DFT results

Compound; Space group; System; Functional; Volume [Å³/atom]; experiment
delafossite CuGaO₂; R3̄m; -; vdW-DF-cx; 11.2; volume = 11.32 Å³/atom (diffraction)
Ru; Fm-3m; -; DFT-PBE; 13.9; Ru (P63/mmc): volume = 13.55 Å³/atom (diffraction)
Mg3Sb2; P-3m1; -3% biaxial strain in the (0001) plane; DFT-r2SCAN; 25.0; unstrained Mg3Sb2 (P-3m1): volume = 26.18 Å³/atom (diffraction)
ScTiN₂; P4/nmm; m/n superlattice, m = 2, n = 2; DFT-PBE; 10.5; -
sphalerite ZnSe; -; P = 1 GPa; DFT-PBE; 23.2; ZnSe (F-43m) at ambient pressure: volume = 22.76 Å³/atom (diffraction)
BaSr3Te4; Pm-3m; -; PET-OMAD-S (machine-learned potential); 37.6; -
cubic Nb₃Sn; -; -; PET-MAD-S 1.6 (machine-learned potential); 18.8; volume = 18.42 Å³/atom (diffraction)
SrMg₂Si₂; P3̄m1; -; DFT-PBEsol; 25.4; -